Calculated properties

We ran DFT-LDA on SnSiGe2 (space group P3m1) (at 1.5 GPa) and found that its near-Fermi-level density of states (DOS, window half-width ≈ 0.2 eV) is 0.066 states/eV per atom.

We ran GFN1-xTB (tight binding) on B2NP (space group Cm) (uniaxial [001] strain of +1.2%) and found that its mean atomic volume is 9.9 Å³/atom.

When a sheet of W2Mo2S7Se (+2% biaxial strain in its plane) is calculated with hybrid DFT (HSE06), the calculated Eg^dir is 1.970 eV.

We ran DFT (PBEsol) on hcp cadmium (at 4 GPa) and found that its calculated VBM–CBM gap is 0.00 eV. Experimentally, Cd (P63/mmc) at ambient pressure has a band gap of 0 eV (a metal, no gap).

When InGaSSe (space group P-6m2) (biaxial ε∥ = +2%, (0001) plane) is calculated with r²SCAN+rVV10, the calculated VBM–CBM gap is 0.61 eV.

We ran MACE-MPA-0 (machine-learned potential) on Fe2CoNi (space group P4/mmm) (biaxial ε∥ = -1%, (001) plane) and found that its strain energy is 0.878 meV per atom and its avg. in-plane stress (+ = tension) is -1.119 GPa.

We ran DFT (PBEsol) on TaNbCo6 (space group P-6m2) and found that its density is 11.23 g/cc, its average distance from each atom to its closest neighbor is 2.457 angstrom, its a-axis lattice constant is 5.108 angstrom, its length of lattice vector c is 4.105 angstrom and its mean bond length between the Nb site and its 12 nearest neighbours is 2.563 angstrom.

When Yb (ytterbium) (space group P6_3/mmc) is calculated with PBEsol+SOC, the average electron speed at the Fermi level is 0.717 10⁵ m/s.

When In3PAs2 (space group Pmm2) (biaxial ε∥ = +1%, (001) plane) is calculated with MACE-MPA-0 (machine-learned potential), the strain energy is 1.095 meV per atom and the avg. in-plane stress (+ = tension) is 0.610 GPa.

We ran HSE03 on In4TeSeS2 (space group P3m1) (biaxial ε∥ = -1.5%, (0001) plane) and found that its calculated VBM–CBM gap is 0.68 eV.

We ran PBE+U on K3Fe2F9 (space group P-62c) and found that its mean atomic volume is 16.0 Å³/atom.

When C36 NbCo2 (space group P63/mmc) is calculated with MACE-MPA-0 (machine-learned potential), the E_f is -0.16 eV per atom. Experimentally, NbCo2 (Fd-3m) has a formation enthalpy of -13.7 kcal/mol (298 K).

We ran DFT (PBEsol) on Pb2Hg6SeSTe6 (space group R3m) (remark: doubtful: the gap is so narrow that the bands may be inverted) and found that its hole effective mass (harmonic mean over directions) is 0.568 m_0.

When β-cobalt is calculated with DFT (PBE), the mean atomic volume is 10.9 Å³/atom. As measured, it has a volume of 11.17 Å³/atom (diffraction).

When NbTiMo2 (space group Fm-3m) is calculated with DFT (PBEsol), the E_f is -0.10 eV per atom.

When FeS (iron(II) sulfide) (space group P4/nmm) is calculated with rev-vdW-DF2, the near-Fermi-level density of states (DOS, window half-width ≈ 0.4 eV) is 0.684 states/eV per atom.